Formula; Space group; System; experiment; Method; Remark; Result
monoclinic ordered WS0.5Te0.75Se0.75; Pm; -; -; r²SCAN+rVV10; -; mean distance between the tungsten site and the 6 closest atoms 2.575 angstrom
hexagonal Ti6RuTeSe; P-62c; -; -; r²SCAN+SOC; -; atomic volume 17.0 Å³ per atom
Cd6S5Se; R3m; at 2 GPa; -; GGA-PBEsol; -; calculated E_gap 0.71 eV
rhombohedral PbZnTe2; R3m; +1% biaxial strain in the (0001) plane; -; LDA; -; average electron effective mass 0.27 m₀
Ag3Cu4; I4/mmm; -3% biaxial strain in the (001) plane; -; PET-OMat-S (machine-learned potential); -; atomic volume 14.3 Å³ per atom
rhombohedral Ni5CuSb2; R3m; R3m order with 75% unlike pairs; -; r²SCAN; -; calculated E_gap 0.00 eV
MgMnO3; Cmcm; -; -; GGA-PBEsol; not the ground state; E_form -2.00 eV/atom
β-beryllium oxide; -; -; a = 4.75, c = 2.47 Å (diffraction), density = 2.69 g/cm³ (beta, tetragonal); GGA-PBEsol; -; "lattice parameter a 4.614 angstrom; c-axis lattice parameter 2.690 angstrom; crystal density 2.901 g/cm^3; avg. NN distance rNN 1.618 angstrom; shortest Be nearest-neighbour distance 1.618 angstrom; longest Be–neighbour distance in the first coordination sphere 1.673 angstrom"
orthorhombic MgGa2SnN4; Pmm2; -3.6% uniaxial strain along [010], other dimensions held; -; HLE17; -; calculated E_gap 1.10 eV
tetragonal Ti2FeIr2CuGa2; P-4m2; -1.5% biaxial strain in the (001) plane; -; r²SCAN; -; "mean density of states in a window of roughly ±0.2 eV centred on EF 0.375 states/eV per atom; spin polarization around the Fermi energy 13.37 %; maximum local spin moment 1.943 Bohr magnetons"
Ti4Ru5Al; P4/mmm; +2.4% uniaxial strain along [100]; -; r²SCAN; -; "c-axis lattice parameter 15.13 angstrom; crystal density 8.327 g/cm^3; avg. NN distance rNN 2.636 angstrom; shortest Ru nearest-neighbour distance 2.614 angstrom; longest Ru–neighbour distance in the first coordination sphere 2.707 angstrom; mean lateral strain ε_lat -0.497 %"
VFeIrNi; Pmmm; -1% biaxial strain in the (001) plane; -; r²SCAN; doubtful; "mean density of states in a window of roughly ±0.2 eV centred on EF 0.483 states/eV per atom; avg. Fermi velocity vF 3.850 10⁵ m/s; spin polarization around the Fermi energy -62.45 %; maximum local spin moment 2.744 Bohr magnetons; strain-induced change in total energy 2.515 meV/atom; average in-plane normal stress (+ tensile, − compressive) -3.252 GPa"
ZrTaNb6; Amm2; -; -; r²SCAN; -; "mean density of states in a window of roughly ±0.2 eV centred on EF 1.430 states/eV per atom; shear modulus (VRH average) 29.83 GPa; Hill-averaged Young's modulus 84.29 GPa; Poisson's ratio (Voigt–Reuss–Hill average) 0.413; longitudinal acoustic velocity (polycrystalline average) 4.662 km/s; vt (polycrystal) 1.794 km/s"
YLuIn2Al4; P4/mmm; -; -; LDA+U; -; mean density of states in a window of roughly ±0.2 eV centred on EF 0.401 states/eV per atom
tetragonal AuAlSnSe4; I-4; -; -; PET-MAD-S 1.6 (machine-learned potential); -; bulk modulus 33 GPa
monoclinic Fe5Co3B8; Cm; -; -; GGA-PBEsol; -; total magnetic moment per atom 0.33 μ_B/atom